Computed values

Crystal	Symmetry	Case	Method	Remark	Computed min. direct gap [eV]	lab value
La2 Lu1 O6 Sc1	Pm, no. 6	lattice fixed to that of La₂YLuO₆	r2SCANh	-	5.295	-
Bi2 O2 S1	I4/mmm, no. 139	-	LDA	-	1.629	-
Bi1 Na1 S2	R3̄m, no. 166	external pressure of 4.5 GPa	PBE0@PBE	-	2.731	Bi1 Na1 S2 (alloy, Fm-3m): band gap = 1.4 eV (nanostructure, optical absorption)
wurtzite ZnSe	P6₃mc, no. 186	-	PBE0@PBE	-	3.124	band gap = 2.8 eV (wurtzite, 300 K, direct)
In5 N6 Sc1	Pmm2, no. 25	lattice fixed to that of In₅AlN₆	LDA	-	0.289	-
Cd1 Hg1 Mg2 Te4	Cm, no. 8	(001)-plane biaxial strain: +1.5%	PBEsol	-	0.847	-
Li3VO4	Pmn21	-	r2SCANh	-	5.365	optical gap = 3.87 eV (single crystal, UV-visible transmission edge)
forsterite (Mg₂SiO₄)	-	-	HSE06@PBE	-	6.736	band gap = 8.7 eV (forsterite, 300 K, normal-incidence specular reflectance)
Ca1 Mo1 O6 Sr2	Fm3̄m, no. 225	external pressure of 6 GPa	HSE06	-	3.573	Ca1 Mo1 O6 Sr2 (P21/c) at ambient pressure: band gap = 2.7 eV (powder, diffuse reflectance)
Ag2 Na1 P1 S4	I4̄2m, no. 121	-2.4% [001] uniaxial strain	LDA	-	1.895	-
Li2CdSiSe4	I-4	+2.4% biaxial strain in the (001) plane	HSE06@PBE	-	3.324	-
demicheleite-(Cl) (BiSCl)	Pnma	at 1.5 GPa	PBE+D3(BJ)	-	1.810	BiSCl (Pnma) at ambient pressure: band gap = 1.9 eV (powder)
MgO2	R-3m	+1.8% shear strain between [1-100] and [0001]	HSE06@PBE	-	4.558	MgO2 (Pa-3): optical gap = 4.41 eV (nanostructure, UV-Vis absorption)
Al2 Ga1 In1 P4	P3m1, no. 156	(0001)-plane biaxial strain: +3%	PBE0	-	2.247	-
Hf4 O7 S1	P1, no. 1	+1% [010] uniaxial strain	HSE06@PBE	-	4.847	-
rock salt MgS	Fm3̄m, no. 225	-	HSE06@PBE	-	4.743	-
Ca1 F4 Mg1	P4/mmm, no. 123	(100) plane strained biaxially by +2%, remaining dimensions unchanged	PBE0@PBE	-	8.983	-
In4S3Se3	P2/m	+1.5% biaxial strain in the (001) plane	HSE06+D3(BJ)-ATM	-	1.021	-
SnSi3O8	Pmm2	-2% uniaxial strain along [001]	PBE	-	3.295	-
PbGeSSe	Pmc21	-1.5% biaxial strain in the (010) plane, other dimensions held	LAK	doubtful: it relaxed to a cell whose proportions differ from the given one's by over 8%	1.565	-
O6 Pb2 Sn1 Ti1	Pmm2, no. 25	lattice fixed to that of Ba₂SnTiO₆	PBE+U	-	1.690	-
ScNbO4	P-4m2	-	GW (G0W0@LDA)	-	3.362	ScNbO4 (monoclinic wolframite-type, P2/c): band gap = 4.8 eV (powder, UV-vis diffuse reflectance)
Mo1 Te4 W1	-	two-dimensional structure	r²SCAN	-	1.115	-
In3AlP4	R3m	-1% biaxial strain in the (0001) plane	PBE+D4	-	1.077	In3AlP4 (alloy, P63mc): band gap = 2.05 eV (nanostructure, 300 K, cathodoluminescence)